DFT results

NF (P-1) was studied in DD-RSH-CAM, where its computed band gap equals 12.6 eV. Within r²SCAN, α-cristobalite GeO2 (-2.4% uniaxial strain along [110]) is found to have a directionally averaged hole effective mass (harmonic mean) of 2.631 m₀, an elastic strain energy of 0.864 meV atom⁻¹ and an applied uniaxial stress (σ > 0 for tension) of -0.770 GPa. Cd6S2SeTe3 (P3m1) (-1% uniaxial strain along [0001]) was studied in HSE06, where its average Poisson strain equals 0.307 %. C13H12N2O2 (P-1) (at 3 GPa) was studied in r2SCAN-L, where its computed E_g (direct) equals 2.124 eV. LaMoN3 (P21/m) (+1% biaxial strain in the (001) plane) was studied in GAM, where its CBM effective mass equals 1.46 m₀. BTe (P-3m1) was studied in r2SCAN+D3(BJ), where its median energy of optical transitions equals 4.936 eV. NaSbTe2 (C2/c) was studied in Hartree-Fock, where its computed band gap equals 4.8 eV. In the lab, NaSbTe2 (alloy, Fm-3m) shows a band gap of 0.47 eV. Within vdW-DF, Sr2CoB2O6 (C2/m) (+3% biaxial strain in the (001) plane) (remark: doubtful: the run may have ended in a false, metastable or unconverged electronic or spin state) is found to have a mean density of states in a window of roughly ±0.4 eV centred on E_F of 0.327 states/eV per atom and a spin polarization near E_F of -95.09 %.